## Sr3MnSb2O9 (P63/mmc)
r²SCAN results
largest spin moment on one atom: 4.460 μB

## Gd4Ir3Ge8 (Pmm2)
PBE+U results
largest spin moment on one atom: 6.930 μB

## Gd2O2Te (I4/mmm), on the lattice of La2O2Te
PBE0 results
largest spin moment on one atom: 6.855 μB

## TiFe3B4 (Cmcm)
PBE results
largest spin moment on one atom: 0.540 μB

## LiVI4, 2D form
LDA results
remark: not the ground state
largest spin moment on one atom: 1.796 μB

## HgMnTe2 (Cm)
WC results
largest spin moment on one atom: 3.989 μB

## MgNiFe4O8 (R3m), -2.4% biaxial strain in the (0001) plane
LAK results
remark: not the ground state
largest spin moment on one atom: 4.173 μB

## KLi2Mn6O12 (P-3)
PBE+U results
largest spin moment on one atom: 3.680 μB

## Pb2TiVO6 (P4/mmm)
HSEsol results
largest spin moment on one atom: 1.115 μB

## BaMg2FeCu8 (P63/mmc)
PBE results
largest spin moment on one atom: 2.570 μB

## BaMnO3 (R3m), +3% biaxial strain in the (0001) plane
mBJ results
largest spin moment on one atom: 2.537 μB
experiment: unstrained BaMnO3 (P63/mmc): ordered moment = 1.31 μB (for Mn, 1.7 K, neutron powder diffraction)

## MnCl2 (Fm-3m)
HSE06 results
remark: not the ground state
largest spin moment on one atom: 4.631 μB

## Ni3SeO6 (R3), on the lattice of Ni3TeO6
PBE0 results
largest spin moment on one atom: 1.705 μB

## Cu2OSe (P-6m2)
PBEsol results
largest spin moment on one atom: 0.141 μB

## ZnMn2O4 (Imma), +1% biaxial strain in the (001) plane, other dimensions held
PBE results
largest spin moment on one atom: 4.102 μB

## KMnF3 (P4/mmm), on the lattice of KFeF3
LDA results
largest spin moment on one atom: 4.464 μB
experiment: unstrained KMnF3 (Pnma): ordered moment = 4.8 μB (for Mn, 10 K, neutron powder diffraction)